Simulation summary

formula	space group	theory	remark	E$_{form}$ [eV/atom]	experimental value
tin tungsten sulfide (SnWS$_4$)	No. 115	TPSS	doubtful: it includes the strain energy of another functional's geometry	-0.48	-
V-Mo-Rh compound VMoRh$_{10}$	No. 44	DFT (PBEsol)	-	-0.21	-
PbCdSn2Te4	Imma	AM05	doubtful: it includes the strain energy of another functional's geometry	-0.29	-
Lu-Pt compound Lu$_2$Pt	No. 62	SG4	doubtful: it includes the strain energy of another functional's geometry	-0.91	-
AgZn2GaO4	Aem2	SevenNet-0 (machine-learned potential)	-	-1.27	-
RhGe	F-43m	r2SCAN meta-GGA	doubtful	-0.04	RhGe (Pnma): formation enthalpy -110 kJ/mol (by direct synthesis calorimetry)
NaLiLuSbS$_4$	No. 10	revTPSS	doubtful: it includes the strain energy of another functional's geometry	-1.33	-
indium gallium titanium phosphide (InGa$_2$TiP$_4$)	No. 111	r2SCAN meta-GGA	-	-0.44	-
NaLiTiTeO6	R3	SevenNet-l3i5 (machine-learned potential)	-	-1.97	-
lanthanum rhodium silicide (La$_3$Rh$_4$Si$_4$)	No. 71	PET-OMAD-S (machine-learned potential)	-	-1.04	-
Fe3Co3Cu4	P3m1	r2SCAN+rVV10	doubtful: it includes the strain energy of another functional's geometry	0.09	-
MgHg2F6	P-31m	DFT (PBEsol)	-	-2.06	-